{"formula": "V12Cu3Ni", "sg": "I4/mmm", "case": "on the lattice of Ti12Cu3Ni", "xc": "r²SCAN", "density of states within about 0.4 eV of the Fermi level [states/eV per atom]": 1.539}
{"formula": "Ti₂MnFe", "sg": "Pm3̄m, cubic", "xc": "GGA-PBEsol", "density of states within about 0.4 eV of the Fermi level [states/eV per atom]": 0.808, "spin polarisation near the Fermi level [%]": -25.36, "shear modulus (Hill average) [GPa]": 87.87, "Young's modulus (Hill average) [GPa]": 229.8, "largest spin moment on one atom [μB]": 0.772, "magnetocrystalline anisotropy (positive for an easy axis) [meV/atom]": 0.000}
{"formula": "SrRh₂SiGe", "sg": "Fmm2, orthorhombic", "case": "Fmm2 atomic arrangement", "xc": "SG4", "density of states within about 0.4 eV of the Fermi level [states/eV per atom]": 0.356}
{"formula": "CaAs", "sg": "P6̄2m, hexagonal", "xc": "DFT-LDA", "density of states within about 0.4 eV of the Fermi level [states/eV per atom]": 0.142}
{"formula": "MnPtTe", "sg": "R3m, rhombohedral", "case": "uniaxially strained by -0.5% along [11̄00]", "xc": "SOGGA", "density of states within about 0.4 eV of the Fermi level [states/eV per atom]": 0.308, "largest spin moment on one atom [μB]": 4.092}
{"formula": "ZrMn6Ge6", "sg": "P6/mmm", "case": "spins parallel", "xc": "GGA-PBEsol", "density of states within about 0.4 eV of the Fermi level [states/eV per atom]": 0.587, "largest spin moment on one atom [μB]": 1.962, "expt.": "ZrMn6Ge6 (P6/mmm): ordered moment = 2.06 μB (for Mn, 300 K, neutron powder diffraction)"}
{"formula": "Nb6Mn7", "sg": "R-3m", "xc": "HSE", "density of states within about 0.4 eV of the Fermi level [states/eV per atom]": 0.756}
{"formula": "L12 UIn₃", "xc": "PBEsol+SOC", "density of states within about 0.4 eV of the Fermi level [states/eV per atom]": 1.434, "largest spin moment on one atom [μB]": 2.158, "largest orbital moment on one atom, in size [μB]": 2.465, "expt.": "ordered moment = 1 μB (AuCu3 type, for U, neutron diffraction or Mössbauer)"}
{"formula": "Sn₃Ge₂Si", "sg": "P3m1, trigonal", "case": "-0.75% (0001) biaxial strain", "xc": "HSE", "density of states within about 0.4 eV of the Fermi level [states/eV per atom]": 0.084}
{"formula": "La₃PtPd₈", "sg": "R3̄m, rhombohedral", "xc": "r²SCAN", "density of states within about 0.4 eV of the Fermi level [states/eV per atom]": 0.498, "shear modulus (Hill average) [GPa]": 37.18, "Young's modulus (Hill average) [GPa]": 101.8, "elastic constant C11 [GPa]": 196.4, "elastic constant C12 [GPa]": 114.4, "elastic constant C13 [GPa]": 86.92}
{"formula": "WTaSi₄C₆", "sg": "P3m1, trigonal", "xc": "r²SCAN", "density of states within about 0.4 eV of the Fermi level [states/eV per atom]": 0.275}
{"formula": "Ti2Ag", "sg": "Cmmm", "xc": "DFT-LDA", "density of states within about 0.4 eV of the Fermi level [states/eV per atom]": 1.606, "largest spin moment on one atom [μB]": 0.000}